Simulation summary

Within r2SCAN, Cu2MgGeS2Te2 (Fmm2) (on the lattice of Cu2CdGeS2Te2) is found to have a mean NN distance of 2.418 Å and a mean distance between the magnesium site and the 4 closest atoms of 2.664 Å. Within TASK, CaFeOS (P21) (+2.4% biaxial strain in the (100) plane) is found to have a largest local magnetic moment (spin contribution) of 3.574 Bohr magnetons. Within PBEsol, LaPt2Si (R-3m) is found to have a mean atomic volume of 20 Å³ per atom. ordered Sc0.25In0.5Ga0.25N (C2/m) was studied in r2SCAN, where its low-frequency dielectric constant equals 66. Within PBEsol, K2Na2PbO4 (C2/m) is found to have an effective mass of electrons of 0.35 m₀. Cs3Ag2I (P4/mmm) was studied in PBEsol, where its mean atomic volume equals 43 Å³ per atom. ordered ZnS0.4Se0.4Te0.2 (R3m) (ε_biax = -1.5% in the (10-10) plane) was studied in Stillinger-Weber (force field) (remark: without LO-TO splitting), where its top zone-centre optical mode equals 437 cm-1. AgCuCdGeSeS3 (P1) was studied in r2SCAN, where its hole effective mass mh* harmonically averaged over directions equals 0.313 m₀, its Γ-point frequency of the computational cell's topmost phonon branch equals 361.0 cm-1 and its alloy formation enthalpy from the I-4 parent compounds AgCuCdGeSe4 and AgCuCdGeS4 equals 2.365 meV atom⁻¹. Sr3Ta2O8 (R-3m) was studied in LDA, where its mean atomic volume equals 15 Å³ per atom. Within vdW-DF-cx, Ag2IrCuAl2 (F222) (fixed Ru2IrCuAl2 cell) is found to have a near-Fermi-level density of states (DOS, window half-width ≈ 0.2 eV) of 0.306 states/eV per atom. Within PBEsol, CaGeTe2 (Pm) is found to have a θD from the mean sound velocity of 207.6 K. Within PBEsol, TiIn (P4/mmm) (fixed MnIn cell) is found to have a near-Fermi-level density of states (DOS, window half-width ≈ 0.2 eV) of 0.718 states/eV per atom and a mean Fermi speed of 3.954 10⁵ m/s. Experimentally, unstrained YSi2 (P6/mmm) has a volume of 17.53 Å³/atom (diffraction). Within r2SCAN+SOC, ThSi2-type yttrium disilicide (ε_biax = +1.5% in the (110) plane) is found to have a mean atomic volume of 20 Å³ per atom. Within PET-MAD-S 1.6 (machine-learned potential), CaAg2In (Fm-3m) (at 6 GPa) (remark: without LO-TO splitting) is found to have a top zone-centre optical mode of 227 cm-1. Within AFQMC, SrH2CdO2Cl2 (P3m1) is found to have an E_coh of 3.729 eV/atom. Within PBEsol, LaAu4Sb (F-43m) (remark: doubtful: the average over energy may be far from the value at the Fermi level itself, and can even change the other way) is found to have a near-Fermi-level density of states (DOS, window half-width ≈ 0.2 eV) of 0.293 states/eV per atom.